First-principles data

BiP5 (space group P21/m) was studied in r²SCAN+rVV10, where its enthalpy of formation equals 0.04 eV per atom.

MgSb2O6 (space group P42/mnm) was studied in r²SCAN+rVV10, where its enthalpy of formation equals -2.02 eV per atom. Experimentally, it has a formation enthalpy of -1733 kJ/mol (at 298 K, from the Gibbs energy and entropy).

Within r²SCANh, Mg2SeS (space group P-4m2) is found to have an enthalpy of formation of -1.58 eV per atom.

TlNiS (space group P4/nmm) was studied in r2SCAN, where its enthalpy of formation equals -0.30 eV per atom.

SrCu5Ga7 (space group Imm2) was studied in r2SCAN, where its enthalpy of formation equals -0.20 eV per atom.

Within r²SCAN+rVV10, LaGeBi (space group Cmcm) is found to have an enthalpy of formation of -0.84 eV per atom.

Within r2SCAN, CdHf(BO3)2 (space group R-3) is found to have an enthalpy of formation of -2.74 eV per atom.

Ba2Cu2HfSe5 (space group C2/m) was studied in HSE06, where its enthalpy of formation equals -1.49 eV per atom.

Gd2Ru2In (space group P4/mbm) was studied in r2SCAN, where its enthalpy of formation equals -0.35 eV per atom.

Sr3SbBO3 (space group P63/mmc) was studied in r²SCAN+rVV10, where its enthalpy of formation equals -2.62 eV per atom.

Within r²SCAN+rVV10, TaNi2Te3 (space group P21/m) is found to have an enthalpy of formation of -0.38 eV per atom.

Zr2Ti2C3 (space group R-3m) was studied in r2SCAN, where its enthalpy of formation equals -0.84 eV per atom.

Within r2SCAN, titanium monosilicide (space group Fm-3m) is found to have an enthalpy of formation of -0.46 eV per atom. As measured, TiSi (Pnma) has a formation enthalpy of -39.2 kcal/mol, or -0.85 eV/atom (298 K).

Within r2SCAN, K2NiF4-type calcium orthogermanate is found to have an enthalpy of formation of -2.70 eV per atom.

Within r2SCAN, YVO3 (space group Pnma) is found to have an enthalpy of formation of -3.30 eV per atom.

gallium telluride (space group R-3m) was studied in r²SCAN+D4, where its enthalpy of formation equals -0.42 eV per atom. As measured, GaTe (C2/m) has a formation enthalpy of -78 kJ/mol (298 K, calorimetry).